DFT results

* Rb7O2F3 [C2/m], no spin: r2SCAN+rVV10 density ρ 3.83 g/cm^3, E_coh 3.11 eV/atom
* Ba2MgZn3Bi4 [C222], wavelength: 633, thickness: 10: r2SCAN+rVV10 reflectance (633 nm) 52 %, −ε1/ε2 at 633 nm 0.00, CIELAB L* 77, color coordinate a* 1, b* (yellowness/blueness) -2, C*ab 2
* Cs2Na2SnSe4 [Ibam]: DFT (PBE) net spin moment 0.00 μB/atom
* cesium manganese bromide [P63/mmc]: hybrid DFT (HSE06) lowering of the HSE06 energy gap when all spins are set parallel 1.12 eV, HSE06 band gap in the ferromagnetic state 3.65 eV
* Li2ZrBr4Cl2 [Cc]: hybrid DFT (HSE06) calculated bandgap 4.07 eV
* Cs2RbCeCl6 [Fm-3m]: DFT (r2SCAN) maximum on-site magnetic moment 0.99 Bohr magnetons, spontaneous magnetization 0.03 T, FM stabilisation energy against the most favourable competing order 0.0 meV per magnetic atom
* Sr5Cr3Os3O17 [Cm]: DFT (r2SCAN) density ρ 6.81 g/cm^3, energy above the lowest-energy combination of other phases 125 meV/atom, E_coh 5.51 eV/atom, electronic density of states at the Fermi level N(EF) 0.15 per eV per atom
* BaCrHO2 [Ama2]: DFT (r2SCAN) net spin moment 0.00 μB/atom
* tin dioxide [P-3m1]: r2SCAN+rVV10 calculated bandgap 2.52 eV [measured: SnO2 (tetragonal): band gap = 3.6 eV (bulk value)]
* ScNiAl2 [Cmcm]: DFT (r2SCAN) density ρ 4.15 g/cm^3, energy above the lowest-energy combination of other phases -51 meV/atom, E_coh 4.65 eV/atom, electronic density of states at the Fermi level N(EF) 0.40 per eV per atom
* Mn3Al4Si2 [I4/mmm]: DFT (r2SCAN) (remark: the magnetic order is undecided) maximum on-site magnetic moment 2.84 Bohr magnetons, spontaneous magnetization 0.24 T, absolute spin polarisation at the Fermi level 44 %, FM stabilisation energy against the most favourable competing order 0.0 meV per magnetic atom
* Hf2Ni [I4/mcm]: DFT (PBE) atomic volume 18.0 Å3/atom [measured: volume = 17.95 Å³/atom (diffraction)]